Calculated properties

[GGA-PBE] antiperovskite Fe2NNi2 (space group P4/mmm, tetragonal): theoretical energy gap = 0.00 eV
[GGA-PBEsol] Rb2ScAgCl6 (space group P4/mmm): theoretical energy gap = 1.69 eV
[HSEsol] O6Si2Sn (space group C2, monoclinic), -2.4% equibiaxial strain in (010): theoretical energy gap = 5.06 eV
[LAK] WC-type NbN (space group P-6m2), +3% biaxial strain in the (0001) plane: theoretical energy gap = 0.00 eV [measured: unstrained NbN (δ, cubic, Fm-3m): band gap = 0 eV (a metal, no gap)]
[PBE0@PBE] Cd2MgTe4Zn (space group Cm, monoclinic), -2% equibiaxial strain in (001): theoretical energy gap = 2.46 eV
[MS2] AgAuIn4Sn4 (space group C2, monoclinic), +2.4% equibiaxial strain in (010): theoretical energy gap = 0.00 eV
[SCAN] AlSb (space group P4/mmm): theoretical energy gap = 0.00 eV [measured: AlSb (zincblende, F-43m): band gap = 1.6 eV (0 K)]
[TPSS] ordered Al0.5Ga1.5O3 (space group Cm, monoclinic), +2% equibiaxial strain in (010): theoretical energy gap = 2.55 eV [measured: Al0.5Ga1.5O3 (alloy, monoclinic beta, C2/m): band gap = 5.15 eV (film, XPS energy loss onset)]
[HSE06@PBE] ordered Zr0.75Hf0.25O2 (space group P-4m2, tetragonal), +2.25% equibiaxial strain in (001): theoretical energy gap = 5.71 eV
[GW (G₀W₀@PBEsol)] ordered AlP0.5As0.5 (space group R3m, rhombohedral), +1% equibiaxial strain in (0001): theoretical energy gap = 2.06 eV
[GGA-PBE] CSi3 (space group R3m, rhombohedral), external pressure of 20 GPa: theoretical energy gap = 0.00 eV
[GGA-PBEsol] hexagonal GeSb4Te7 (remark: doubtful: the gap is so narrow that the bands may be crossed or inverted): theoretical energy gap = 0.08 eV [measured: GeSb4Te7 (amorphous): optical gap = 0.5 eV (film, optical transmission)]